hexagonal Ir6 Ta1 W1 (P6̄m2, no. 187), -2% biaxial strain in the (0001) plane / r2SCAN meta-GGA / strain component in the direction normal to (0001): 1.291 %
trigonal Ca6 Cl6 O2 S1 (P3̄1m, no. 162) / r²SCAN+D3(BJ) / incompressibility: 29 GPa
tetragonal Cd1 N2 Zr1 (I4₁/amd, no. 141) / DFT-LDA / directional harmonic mean hole mass ⟨1/mh*⟩⁻¹: 0.579 mₑ / polycrystalline shear modulus in the Voigt-Reuss-Hill approximation: 89.74 GPa / VRH Young's modulus: 233.9 GPa / elastic constant C11: 360.6 GPa / elastic constant C12: 176.9 GPa
PtPd3Fe4 (I4/mmm), spins alternating (110) planes / rMS-RPBEl / net magnetization: 0.00 μB per atom
monoclinic Co3 Ni2 Pd1 (P2/m, no. 10) / PET-OMat-S (machine-learned potential) / lowest ω_opt(Γ) (< 0 if imaginary): 98.76 cm-1
orthorhombic Al2 Cu3 Sn1 (Amm2, no. 38) / BEEF-vdW / computed band gap: 0.00 eV
orthorhombic Cs1 H4 Mg1 Rb1 (Cmcm, no. 63) / DFT (PBEsol) / directional harmonic mean hole mass ⟨1/mh*⟩⁻¹: 1.126 mₑ / polycrystalline shear modulus in the Voigt-Reuss-Hill approximation: 13.59 GPa / VRH Young's modulus: 32.89 GPa / polycrystalline Poisson's ratio ν (Hill average): 0.210 / longitudinal sound velocity vl (polycrystalline): 3.369 km/s
CaGa2Se2Te2 (Cccm), +3.6% biaxial strain in the (001) plane, other dimensions held / r2SCAN meta-GGA / me*: 0.38 mₑ
hexagonal lanthanum oxysulfide (P3̄m1, no. 164), +4.5% biaxial strain in the (0001) plane / MACE-MPA-0 (machine-learned potential) / strain energy Es: 33.95 meV/atom / ⟨σ∥⟩ (tension positive): 5.572 GPa
tetragonal Cl4 F1 K2 Ti1 (P4/mmm, no. 123) / r2SCAN meta-GGA / cell volume per atom: 26.2 Å3/atom
cubic Ga1 Hf4 S8 (F4̄3m, no. 216), on the lattice of Ti4GaS8 / PET-OMat-S (machine-learned potential) / incompressibility: 101 GPa
tetragonal Al2 Co1 Cu1 Rh2 Ti2 (P4̄m2, no. 115) / DFT (PBEsol) / formation energy: -0.70 eV atom⁻¹
monoclinic Hf2 Ni1 Pd1 Si4 (Pm, no. 6) / SCAN+rVV10 / formation energy: -0.43 eV atom⁻¹
orthorhombic Ag2 Au1 Pd4 (Immm, no. 71) / SevenNet-0 (machine-learned potential) / incompressibility: 127 GPa
monoclinic Ag2 Cu3 In1 (C2, no. 5), on the lattice of Ag2Au3In / DFT (PBEsol) / D(E) averaged from about 0.2 eV below to about 0.2 eV above EF: 0.346 states/eV per atom
tetragonal C1 N1 Ti1 Zr1 (P4mm, no. 99) / PET-OMat-S (machine-learned potential) / elastic constant C44: 147.2 GPa / polycrystalline Poisson's ratio ν (Hill average): 0.221 / longitudinal sound velocity vl (polycrystalline): 8.605 km/s / polycrystalline transverse sound velocity: 5.153 km/s / Debye temperature from elastic constants: 754.7 K [expt.: C1 N1 Ti1 Zr1 (alloy, Fm-3m): Poisson's ratio = 0.21 (sound velocity)]
hexagonal Mg1 N2 V1 (P6₃/mmc, no. 194), on the lattice of MgMoN2 / DFT-LDA / D(E) averaged from about 0.2 eV below to about 0.2 eV above EF: 0.533 states/eV per atom / degree of spin polarisation around EF: -22.03 % / largest local spin magnetic moment μ_spin: 0.445 μ_B
monoclinic Al6 Co1 Ni1 Rh4 (C2/m, no. 12) / r2SCAN meta-GGA / Debye temperature from elastic constants: 484.1 K
scheelite-type BaMoO4 (I41/a), +3% biaxial strain in the (001) plane / r2SCAN meta-GGA / strain energy Es: 8.681 meV/atom / ⟨σ∥⟩ (tension positive): 2.796 GPa
tetragonal Ag1 Al1 Mg2 Te4 (I4̄2m, no. 121) / PET-OMAD-S (machine-learned potential) (remark: without LO-TO splitting) / maximum zone-center phonon frequency (no LO-TO splitting): 302 cm-1
tetragonal Bi1 Hf2 Sb1 Ti2 (I4mm, no. 107) / PET-MAD-S 1.6 (machine-learned potential) / incompressibility: 109 GPa
Sr2MgGa3 (Cm) / MACE-MPA-0 (machine-learned potential) / lowest ω_opt(Γ) (< 0 if imaginary): 71.14 cm-1
tetragonal Pt1 Ta2 (I4/mcm, no. 140) / SOGGA / formation energy: -0.43 eV atom⁻¹
GdAgOSe (P4/nmm), +1.5% biaxial strain in the (001) plane / PET-OMat-S+D3(BJ) (machine-learned potential) / cell volume per atom: 18.3 Å3/atom